Ge(SeO3)2 (P21/c): calculated and measured properties

Density. Calculations give 4.2 g/cm³ with HSE, 4.42 g/cm³ with HSE06+D3, 4.28 g/cm³ with r2SCANh, 4.257 g/cm³ with r²SCAN, 4.35 g/cm³ with r2SCAN+D4 and 4.31 g/cm³ with GGA-PBE. In the lab it is 4.336 g/cm³ (α, monoclinic, single crystal, X-ray density from lattice parameters).

Band gap. Calculations give 4.74 eV with r²SCAN, 3.60 eV with GGA-PBE, 4.84 eV with r2SCAN+D4, 6.43 eV with GLLB-SC, 4.01 eV with GGA-PBEsol, 3.14 eV with RPBE, 6.52 eV with PBEsol0, 6.83 eV with GW (G0W0 from r2SCAN), 5.83 eV with HSE, 7.64 eV with DSH, 3.72 eV with optPBE-vdW, 5.71 eV with mBJ, 3.96 eV with DFT-LDA and 5.99 eV with HSE06+D3. Experiment gives 5.27 eV (powder, optical diffuse reflectance).